compound  space group  theory  cell volume per atom [Å³/atom]  measured
calcium peroxide  C2/c, #15  r²SCAN+rVV10  12.2  -
Cu5Au4Si  Cmmm  r²SCAN  14.0  -
In₂MoO₆  P321, #150  r²SCAN  12.2  -
BaHf₃V₈O₂₄  P1̄, #2  HSE  14.3  -
ordered Ga₁.₅Al₀.₅O₃  P2₁/m, #11  r²SCAN  10.3  -
Ba₄IrPb₁₂  Im3̄m, #229  r²SCAN  31.9  -
Y₁₂Hf₁₁WN₂₄  P3̄m1, #164  r²SCAN  12.8  -
YCuS₂  Pnma, #62  r²SCAN  20.7  volume 21.06 Å³/atom (diffraction)
Ba₃IrO₆  P2₁/c, #14  r²SCAN  16.8  -
PtZnGa  Pnma  r²SCAN+rVV10  15.0  -
GdHf₆NbO₁₆  P1, #1  r²SCAN  11.9  -
Zr₄N₅  C2/m, #12  r²SCAN  13.2  -
FeThO₃  Pnma, #62  r²SCAN+U  12.7  -
NaMn₅Al₄Si₅O₂₀(AsO₄)  I4̄c2, #120  r²SCAN+U  9.9  -
ordered Ba₀.₂₅Sr₀.₇₅O  Pm3̄m, #221  r²SCAN+rVV10  18.1  -
CaDyScO₄  Pnma, #62  r²SCAN  12.5  -